Within r2SCAN, TiAlB4 in Immm is found to have a magnetic moment per atom of 0.00 μB/atom.
Within r2SCAN, cubic RhCoMnSb in F-43m is found to have a magnetic moment per atom of 1.50 μB/atom. Experimentally, RhCoMnSb (alloy, F-43m) has a saturation moment per atom of 1.375 μB (5 K, SQUID magnetometry).
Within r²SCAN+U+rVV10, tetragonal FeGeF7 in P42/mmc is found to have a magnetic moment per atom of 0.00 μB/atom.
Sr3SnOS4 in Pnma was studied in r2SCAN, where its magnetic moment per atom equals 0.00 μB/atom.
Within r2SCAN, trigonal MnNi2Te2 in P-3m1 is found to have a magnetic moment per atom of 0.70 μB/atom.
monoclinic NiTcSi2 in C2 was studied in r2SCAN, where its magnetic moment per atom equals 0.00 μB/atom.
tetragonal BiPdCo2 in I4/mmm was studied in r²SCAN+rVV10, where its magnetic moment per atom equals 0.93 μB/atom.
CoPdGa3 in P3m1 was studied in r2SCAN, where its magnetic moment per atom equals 0.00 μB/atom.
Ti2OSe2 in P-1 was studied in r²SCAN+rVV10, where its magnetic moment per atom equals 0.05 μB/atom.
Within r2SCAN, trigonal AlInAg2O4 in P312 is found to have a magnetic moment per atom of 0.00 μB/atom.
Within r2SCAN, Sr5P2O2 in P42/mbc is found to have a magnetic moment per atom of 0.00 μB/atom.
Within r2SCAN, monoclinic TiU2C2 in C2 (remark: the magnetic order is undecided) is found to have a magnetic moment per atom of 0.00 μB/atom.
Within r2SCAN, rhombohedral TaZrN3 in R3c is found to have a magnetic moment per atom of 0.00 μB/atom.
Zr2Mn3Si in P63/mmc was studied in PBEsol (remark: the magnetic order is undecided), where its magnetic moment per atom equals 0.00 μB/atom.
Within r²SCAN+U, triclinic CoCuF3 in P-1 (remark: the magnetic order is undecided) is found to have a magnetic moment per atom of 0.02 μB/atom.
Within r2SCAN, V2CuSn in C2/m is found to have a magnetic moment per atom of 0.02 μB/atom.
rhombohedral TiO (titanium monoxide) in R-3 was studied in r²SCAN+U, where its magnetic moment per atom equals 0.00 μB/atom.
monoclinic PdIr2Ge in Cm was studied in r2SCAN, where its magnetic moment per atom equals 0.00 μB/atom.
Within r²SCAN+rVV10, orthorhombic CaPbO3 (calcium metaplumbate) in Pnma is found to have a magnetic moment per atom of 0.00 μB/atom.
hexagonal V2In2Te5 in P-6m2 was studied in r²SCAN+rVV10 (remark: the magnetic order is undecided), where its magnetic moment per atom equals 0.47 μB/atom.
hexagonal Ru3MnTc3B3 in P63mc was studied in PBEsol, where its magnetic moment per atom equals 0.00 μB/atom.
tetragonal Pt4Hf3Sb4 in I-42m was studied in r2SCAN, where its magnetic moment per atom equals 0.00 μB/atom.
Within r²SCAN+U, Be2MnO3 in Pna21 is found to have a magnetic moment per atom of 0.00 μB/atom.
Within r2SCAN, KOsBeH7 in P63mc is found to have a magnetic moment per atom of 0.00 μB/atom.